First-principles data

We ran PBE on BaEr2CoO5 (Immm) (remark: 4f moments left out) and found that its magnetic moment is 0.00 μB per atom.
We ran r2SCAN+D4 on TeBr4 (I-43m) and found that its magnetic moment is 0.00 μB per atom.
Experiment gives AgGaO2 (R-3m) a band gap of 2.5 eV (3-layer polytype, powder, diffuse reflectance). We ran HSE06 on alpha-silver gallium oxide (R-3m) and found that its calculated band gap is 2.02 eV.
When LaPd2Al3 (P6/mmm) is calculated with PBEsol, the density is 6.57 g/cm³ and the states at Fermi level is 0.46 per eV per atom.
Experiment gives PbO (Pbcm) a volume of 19.22 Å³/atom (diffraction). We ran optB86b-vdW on β-lead(II) oxide (Pbcm) and found that its volume is 19.5 Å³ per atom.
When Zn2P2Se6 (P-31m) is calculated with HSE06, the calculated band gap is 2.05 eV.
When AgZnVO4 (Pc) is calculated with r2SCAN, the volume is 15.4 Å³ per atom.
When CsPbLuF6 (I4mm) is calculated with PBE, the calculated least direct gap is 4.31 eV.